Formula; Space group; System; Functional; Remark; V/N [A^3/atom]; lab value
Al1 O3 Sc1; Cm; -; DFT-PBE; -; 11.5; Al1 O3 Sc1 (Pnma): volume = 9.30 Å³/atom (diffraction)
S1 Sn5 Te4; I4/mmm; -; PET-OMat-S (machine-learned potential); -; 31.4; -
Al1 B1 N4 Y2; Cm; at 5 gigapascals; MACE-MPA-0 (machine-learned potential); -; 12.8; -
pyrite-type PdAs2; -; -; DFT-r2SCAN; -; 18.3; volume = 17.87 Å³/atom (diffraction)
α-MnTe; -; -; DFT-PBE; not the ground state; 22.8; volume = 25.25 Å³/atom (diffraction)
orthorhombic tridymite (SiO2); C2221; -2% biaxial strain in the (001) plane; DFT-PBEsol; -; 14.8; unstrained SiO2 (C2221): volume = 15.08 Å³/atom (diffraction)
As2 Cu1 Ga1 Rb1; P-4m2; at 4 gigapascals; DFT-PBE; -; 24.9; -
C1 Si1 Ta1 Zr1; R3m; at 6 gigapascals; DFT-PBEsol; -; 14.3; -
Hf5ZrN6; P-6m2; at 8 GPa; SevenNet-0 (machine-learned potential); -; 11.5; -
Al1 As3 Sc2; P-6m2; -; DFT-PBE; -; 20.5; -
Fe1 O6 Pb2 Ta1; Fm-3m; spin polarisation off; DFT-r2SCAN; -; 12.0; -
Se3 W1; Imma; -; PET-OMAD-S (machine-learned potential); -; 22.3; -
TiFe; Pm-3m; at 2 GPa; MACE-MPA-0 (machine-learned potential); -; 12.8; TiFe (Pm-3m) at ambient pressure: volume = 13.18 Å³/atom (diffraction)
Hf1 O2; P4_2/nmc; -; PET-OMat-S+D3(BJ) (machine-learned potential); -; 11.0; Hf1 O2 (P21/c): volume = 11.53 Å³/atom (diffraction)
NbCr6Ru6B8; P6/m; -; DFT-PBE; -; 10.2; -
defect chalcopyrite CdGa2Se4; -; -3% (001) biaxial strain; DFT-PBEsol; -; 24.6; unstrained CdGa2Se4 (I-4): volume = 25.28 Å³/atom (diffraction)
Hf4 O10 Zr1; C2/m; -; DFT-PBEsol; -; 10.6; -
K3 Rb1 Se1 Te4; Imm2; -; DFT-PBE; -; 43.4; -
Mo1 S2 Se2 W1; P3m1; -; GFN1-xTB (tight binding); -; 18.1; -
CaCoSi2O6 pyroxene; -; -1% [010] uniaxial strain; MACE-MPA-0 (machine-learned potential); -; 11.6; unstrained CaCoSi2O6 (C2/c): volume = 11.09 Å³/atom (diffraction)
As1 Br1 Ga2; R3m; -1% (0001) biaxial strain; DFT (LDA); -; 25.7; -
PtAu; P-6m2; -; DFT-r2SCAN; -; 16.4; -
Nb3Al5; Pmmm; -0.75% biaxial strain in the (001) plane; DFT-PBEsol; -; 15.9; -
Cu1 Ga2 In1 O4; P-6m2; -; DFT-PBE; -; 12.3; -
Al1 Ga1 In1 N3; P3m1; -; DFT-PBEsol; -; 12.4; -
Al2 As3 In2 P1; R3m; -; GFN1-xTB (tight binding); -; 23.9; -
Au2 S4 W1; P-42m; -1.5% [110] uniaxial strain; PBE+D3(BJ); -; 23.9; -
GeGa2Sb2Te7; P3m1; -; rev-vdW-DF2; -; 29.3; -
InGa3Al2N6; Pm; -1% uniaxial strain along [010]; DFT-PBEsol; -; 11.6; -
wurtzite CdTe; -; -; PET-OMAD-S+D3(BJ) (machine-learned potential); -; 33.0; CdTe (F-43m): volume = 34.01 Å³/atom (diffraction)
Li2CaGeO4; I-42m; -0.5% biaxial strain in the (001) plane; r²SCAN+rVV10; -; 10.7; unstrained Li2CaGeO4 (I-42m): volume = 10.89 Å³/atom (diffraction)
nevskite (BiSe); -; +0.5% (0001) biaxial strain; r²SCAN+D3(BJ); -; 30.1; unstrained BiSe (Fm-3m): volume = 26.87 Å³/atom (diffraction)